{"formula": "SrCaMnTiO₆", "sg": "No. 99", "xc": "r2SCAN+U", "shear modulus [GPa]": 116, "Young's modulus [GPa]": 288, "Poisson ratio": 0.24, "density [g/cm³]": 4.84, "hydrostatic bulk modulus [GPa]": 183, "universal anisotropy index": 0.02}
{"formula": "Y5Ru4Zn", "sg": "P4/mmm", "xc": "r²SCAN", "shear modulus [GPa]": 43.2, "Young's modulus [GPa]": 113, "Poisson ratio": 0.31, "density [g/cm³]": 7.52, "hydrostatic bulk modulus [GPa]": 98.8, "universal anisotropy index": 0.23}
{"formula": "IrZnIn₂", "sg": "No. 194", "xc": "r²SCAN", "shear modulus [GPa]": 47.3, "Young's modulus [GPa]": 126, "Poisson ratio": 0.34, "density [g/cm³]": 11, "hydrostatic bulk modulus [GPa]": 129, "universal anisotropy index": 0.49}
{"formula": "VNi₆Ga", "sg": "No. 123", "xc": "r²SCAN", "shear modulus [GPa]": 109, "Young's modulus [GPa]": 281, "Poisson ratio": 0.29, "density [g/cm³]": 8.98, "hydrostatic bulk modulus [GPa]": 222, "universal anisotropy index": 0.66}
{"formula": "ScTiIrCu", "sg": "No. 216", "xc": "r²SCAN", "shear modulus [GPa]": 40.4, "Young's modulus [GPa]": 112, "Poisson ratio": 0.38, "density [g/cm³]": 9.26, "hydrostatic bulk modulus [GPa]": 158, "universal anisotropy index": 0.83}
{"formula": "fluorite-type purple gold", "xc": "r²SCAN", "shear modulus [GPa]": 42.6, "Young's modulus [GPa]": 114, "Poisson ratio": 0.34, "density [g/cm³]": 7.68, "hydrostatic bulk modulus [GPa]": 119, "universal anisotropy index": 0.33, "expt.": "density 7.5 g/cm³ (C1)"}
{"formula": "Nd₂Zn₁₇", "sg": "No. 166", "xc": "r²SCAN", "shear modulus [GPa]": 63.0, "Young's modulus [GPa]": 154, "Poisson ratio": 0.22, "density [g/cm³]": 7.71, "hydrostatic bulk modulus [GPa]": 92.0, "universal anisotropy index": 0.03}
{"formula": "Ca₂AuZn₃", "sg": "No. 8", "xc": "r²SCAN", "shear modulus [GPa]": 22.5, "Young's modulus [GPa]": 59.7, "Poisson ratio": 0.33, "density [g/cm³]": 6.27, "hydrostatic bulk modulus [GPa]": 57.0, "universal anisotropy index": 0.61}
{"formula": "lead(II) telluride", "sg": "No. 194", "xc": "r2SCAN+rVV10", "shear modulus [GPa]": 22.1, "Young's modulus [GPa]": 56.8, "Poisson ratio": 0.28, "density [g/cm³]": 8.01, "hydrostatic bulk modulus [GPa]": 42.8, "universal anisotropy index": 1.3, "expt.": "PbTe (Fm-3m): shear modulus 21.1 GPa (300 K, ultrasonic pulse-echo), Young's modulus 54.1 GPa (300 K, ultrasonic pulse-echo), Poisson's ratio 0.256 (isotropic average of measured elastic constants); PbTe (altaite, Fm-3m): density 8.16 g/cm³ (293 K); PbTe (rock salt, Fm-3m): bulk modulus 40.85 GPa (single crystal, from stiffness constants)"}
{"formula": "Cu₅Zn₂Ge", "sg": "No. 139", "xc": "r²SCAN", "shear modulus [GPa]": 37.6, "Young's modulus [GPa]": 103, "Poisson ratio": 0.38, "density [g/cm³]": 8.72, "hydrostatic bulk modulus [GPa]": 138, "universal anisotropy index": 9.7}
{"formula": "ordered Sr₀.₅Ca₀.₅CuAs", "sg": "No. 164", "xc": "r²SCAN", "shear modulus [GPa]": 48.2, "Young's modulus [GPa]": 117, "Poisson ratio": 0.21, "density [g/cm³]": 5.33, "hydrostatic bulk modulus [GPa]": 64.6, "universal anisotropy index": 0.44}
{"formula": "SrRhIrGe₂", "sg": "No. 129", "xc": "r²SCAN", "shear modulus [GPa]": 40.8, "Young's modulus [GPa]": 111, "Poisson ratio": 0.36, "density [g/cm³]": 9.34, "hydrostatic bulk modulus [GPa]": 128, "universal anisotropy index": 0.29}
{"formula": "BaLa₃Ir", "sg": "No. 12", "xc": "r²SCAN", "shear modulus [GPa]": 12.6, "Young's modulus [GPa]": 31.4, "Poisson ratio": 0.25, "density [g/cm³]": 6.11, "hydrostatic bulk modulus [GPa]": 20.5, "universal anisotropy index": 0.35}
{"formula": "TaNb₂Ga", "sg": "No. 123", "xc": "r²SCAN", "shear modulus [GPa]": 82.9, "Young's modulus [GPa]": 216, "Poisson ratio": 0.30, "density [g/cm³]": 10.6, "hydrostatic bulk modulus [GPa]": 183, "universal anisotropy index": 0.14}
{"formula": "Y₅In", "sg": "No. 65", "xc": "r²SCAN", "shear modulus [GPa]": 26.4, "Young's modulus [GPa]": 66.3, "Poisson ratio": 0.25, "density [g/cm³]": 5.06, "hydrostatic bulk modulus [GPa]": 45.0, "universal anisotropy index": 0.52}
{"formula": "ordered Hg₀.₂₅Cd₀.₇₅Se", "sg": "No. 215", "xc": "r2SCAN+rVV10", "shear modulus [GPa]": 14.0, "Young's modulus [GPa]": 38.5, "Poisson ratio": 0.38, "density [g/cm³]": 6.21, "hydrostatic bulk modulus [GPa]": 53.7, "universal anisotropy index": 1.4}
{"formula": "ZrVP", "sg": "No. 129", "xc": "r²SCAN", "shear modulus [GPa]": 76.5, "Young's modulus [GPa]": 201, "Poisson ratio": 0.32, "density [g/cm³]": 6.24, "hydrostatic bulk modulus [GPa]": 183, "universal anisotropy index": 6.3}
{"formula": "Mn₅Al", "sg": "No. 65", "xc": "r²SCAN", "shear modulus [GPa]": 50.1, "Young's modulus [GPa]": 126, "Poisson ratio": 0.26, "density [g/cm³]": 5.68, "hydrostatic bulk modulus [GPa]": 86.2, "universal anisotropy index": 4.7}
{"formula": "LaIrPt", "sg": "No. 74", "xc": "r²SCAN", "shear modulus [GPa]": 41.3, "Young's modulus [GPa]": 112, "Poisson ratio": 0.36, "density [g/cm³]": 12.9, "hydrostatic bulk modulus [GPa]": 118, "universal anisotropy index": 1.0}
{"formula": "Au₂P₂S₆", "sg": "No. 12", "xc": "r2SCAN+rVV10", "shear modulus [GPa]": 14.2, "Young's modulus [GPa]": 36.4, "Poisson ratio": 0.28, "density [g/cm³]": 4.97, "hydrostatic bulk modulus [GPa]": 22.4, "universal anisotropy index": 3.4}
{"formula": "TaV3Mo4", "sg": "Pmmm", "xc": "r²SCAN", "shear modulus [GPa]": 68.8, "Young's modulus [GPa]": 188, "Poisson ratio": 0.37, "density [g/cm³]": 9.98, "hydrostatic bulk modulus [GPa]": 236, "universal anisotropy index": 1.0}
{"formula": "Sr₂Pd₄InSi₃", "sg": "No. 115", "xc": "r²SCAN", "shear modulus [GPa]": 33.1, "Young's modulus [GPa]": 89.3, "Poisson ratio": 0.35, "density [g/cm³]": 6.79, "hydrostatic bulk modulus [GPa]": 98.6, "universal anisotropy index": 0.56}
{"formula": "Ca₃CoIrO₆", "sg": "No. 15", "xc": "r2SCAN+U", "shear modulus [GPa]": 50.4, "Young's modulus [GPa]": 134, "Poisson ratio": 0.33, "density [g/cm³]": 5.86, "hydrostatic bulk modulus [GPa]": 127, "universal anisotropy index": 0.69}
{"formula": "CsAgSnF₆", "sg": "No. 149", "xc": "r²SCAN", "shear modulus [GPa]": 5.1, "Young's modulus [GPa]": 14.2, "Poisson ratio": 0.39, "density [g/cm³]": 4.04, "hydrostatic bulk modulus [GPa]": 20.0, "universal anisotropy index": 5.6}
{"formula": "LaPdIn₅", "sg": "No. 123", "xc": "r²SCAN", "shear modulus [GPa]": 31.8, "Young's modulus [GPa]": 82.1, "Poisson ratio": 0.29, "density [g/cm³]": 7.87, "hydrostatic bulk modulus [GPa]": 65.8, "universal anisotropy index": 0.13}
{"formula": "LaZnSn₂", "sg": "No. 129", "xc": "r²SCAN", "shear modulus [GPa]": 31.9, "Young's modulus [GPa]": 80.9, "Poisson ratio": 0.27, "density [g/cm³]": 7.05, "hydrostatic bulk modulus [GPa]": 57.6, "universal anisotropy index": 0.69}
{"formula": "strontium nitride", "sg": "No. 167", "xc": "r²SCAN", "shear modulus [GPa]": 27.1, "Young's modulus [GPa]": 70.3, "Poisson ratio": 0.30, "density [g/cm³]": 4.29, "hydrostatic bulk modulus [GPa]": 57.6, "universal anisotropy index": 0.19}
{"formula": "Sr₂FeAs₂O₆", "sg": "No. 12", "xc": "r2SCAN+U", "shear modulus [GPa]": 32.9, "Young's modulus [GPa]": 83.8, "Poisson ratio": 0.27, "density [g/cm³]": 5.04, "hydrostatic bulk modulus [GPa]": 58.5, "universal anisotropy index": 2.8}
{"formula": "BaPtSn", "sg": "No. 12", "xc": "r²SCAN", "shear modulus [GPa]": 19.6, "Young's modulus [GPa]": 49.8, "Poisson ratio": 0.27, "density [g/cm³]": 8.51, "hydrostatic bulk modulus [GPa]": 30.9, "universal anisotropy index": 2.6}
{"formula": "Sr3Al2SnSi", "sg": "Imm2", "xc": "r²SCAN", "shear modulus [GPa]": 30.8, "Young's modulus [GPa]": 74.3, "Poisson ratio": 0.21, "density [g/cm³]": 3.67, "hydrostatic bulk modulus [GPa]": 41.9, "universal anisotropy index": 0.18}
{"formula": "BaZn₄Ge₃", "sg": "No. 123", "xc": "r²SCAN", "shear modulus [GPa]": 38.3, "Young's modulus [GPa]": 96.0, "Poisson ratio": 0.25, "density [g/cm³]": 6.39, "hydrostatic bulk modulus [GPa]": 64.8, "universal anisotropy index": 0.22}
{"formula": "Sc₂Ni₃P₄", "sg": "No. 115", "xc": "r²SCAN", "shear modulus [GPa]": 84.0, "Young's modulus [GPa]": 213, "Poisson ratio": 0.27, "density [g/cm³]": 5.18, "hydrostatic bulk modulus [GPa]": 153, "universal anisotropy index": 0.16}